Simulation summary

tetragonal GeO4Zn2 (P4122, #91) by HSE06 hybrid DFT → theoretical bandgap energy 3.71 eV [experiment: GeO4Zn2 (R-3): band gap 4.68 eV]
orthorhombic BaO4Sm2 (Pnma, #62) by r2SCAN meta-GGA → conduction-band effective mass 0.70 m0
tetragonal HgK2O2 (I4/mmm, #139) by r²SCAN+D4 → atomic volume 21.0 Å³/atom [experiment: volume 21.42 Å³/atom (diffraction)]
monoclinic FeGe2Th (P21/m, #11) by r2SCAN meta-GGA → atomic volume 19.2 Å³/atom